DFT results

[LDA] W2SnP (P4mm): lowest q = 0 optical phonon frequency ν_opt (minus sign if imaginary) = 116.8 1/cm
[r²SCAN+D3(BJ)-ATM] HfSn₄Ti (I422, No. 97): near-Fermi-level density of states (DOS, window half-width ≈ 0.4 eV) = 0.513 states/eV per atom
[HSE06] AgLaSSe (P3m1, No. 156) (remark: without LO-TO splitting): highest Γ-point phonon frequency = 296 1/cm
[SevenNet-l3i5 (machine-learned potential)] Cu₅Rh (P4/mmm, No. 123): ΔE_f = 0.0 eV/atom
[PBEsol] BePbTe₄Zn₂ (P4̄2m, No. 111): average volume per atom = 30 A^3/atom
[PBEsol] full-Heusler AuBa₂Sb, +3% biaxial strain in the (001) plane: E_strain = 13.43 meV per atom, mean in-plane stress σ_∥ (positive = tensile) = 2.175 GPa
[HSE06+D3(BJ)] S₃SnTeV (P3m1, No. 156): maximum site-projected spin moment = 1.386 Bohr magnetons
[PET-MAD-S 1.6 (machine-learned potential)] LiScTe₂ (R3̄m, No. 166): average volume per atom = 26 A^3/atom
[r2SCAN] F₄Ra₄SeTe (Cmmm, No. 65) (remark: doubtful): hole effective mass (harmonic mean over directions) = 0.813 m_e
[SevenNet-l3i5+D3(BJ) (machine-learned potential)] Br₆KPbTl (P312, No. 149): Voigt–Reuss–Hill shear modulus = 4.56 GPa, polycrystalline Young's modulus (Hill) = 12.55 GPa, second-order elastic constant C11 = 26.87 GPa, second-order elastic constant C12 = 17.28 GPa, second-order elastic constant C13 = 12.01 GPa, second-order elastic constant C33 = 18.99 GPa
[HSE06] SbY₂ (P4/nmm, No. 129): lowest q = 0 optical phonon frequency ν_opt (minus sign if imaginary) = 80.53 1/cm
[HSE06] LuTaO4 (Cmc21): calculated bandgap = 5.2 eV
[PET-OMAD-S (machine-learned potential)] As₂B₂GaN (P3m1, No. 156): second-order elastic constant C44 = 75.43 GPa, Poisson's ratio (Voigt–Reuss–Hill average) = 0.212, isotropic aggregate V_P = 6.925 km s⁻¹, aggregate shear-wave velocity V_S = 4.188 km s⁻¹, Debye temperature Θ_D from the average sound velocity = 585.7 K
[WC] AuHgPd₂Sc₂ (Amm2, No. 38): near-Fermi-level density of states (DOS, window half-width ≈ 0.2 eV) = 0.457 states/eV per atom
[PBEsol] Pd₄W (R3̄m, No. 166) (remark: without LO-TO splitting): highest Γ-point phonon frequency = 223 1/cm
[r2SCAN] Hf₂P₂Se (P3̄m1, No. 164): calculated density = 7.843 g/cm3, mean NN distance = 2.626 Å, a = 4.078 Å, unit-cell parameter c = 7.318 Å, mean distance d_avg of the 4 nearest atoms from the P site = 2.563 Å
[PBEsol] rock-salt BaSe (Fm3̄m, No. 225): average volume per atom = 35 A^3/atom; vs experimental value: volume = 35.94 Å³/atom (diffraction)
[MACE-MPA-0 (machine-learned potential)] S₂TeZn₃ (I2₁2₁2₁, No. 24), +1% biaxial strain in the (001) plane: average volume per atom = 21 A^3/atom
[r²SCAN+SOC] LaRh2Si2N (I4/mmm): near-Fermi-level density of states (DOS, window half-width ≈ 0.2 eV) = 0.335 states/eV per atom
[HSE06] O₃SbY (R3m, No. 160): ΔE_f = -2.5 eV/atom
[r2SCAN] Cs₂Mg₂O₇Si₂ (P3̄1m, No. 162): lowest q = 0 optical phonon frequency ν_opt (minus sign if imaginary) = 43.44 1/cm
[r2SCAN] K2NaInI4 (P2/m), +0.75% uniaxial strain along [010]: lowest q = 0 optical phonon frequency ν_opt (minus sign if imaginary) = 27.61 1/cm, orientationally averaged electronic relative permittivity ε_r,∞ = 3.466, n_avg (long-wavelength limit, mean over directions) = 1.862
[sX-LDA] BiCa₂MgN (P4/mmm, No. 123) (remark: doubtful: it includes the strain energy of another functional's geometry): Ca₃NBi–Mg₃NBi mixing energy (Pm3̄m endmembers as reference) = -6.654 meV per atom
[PBEsol] Hf2CSb (P63/mmc): ΔE_f = -0.8 eV/atom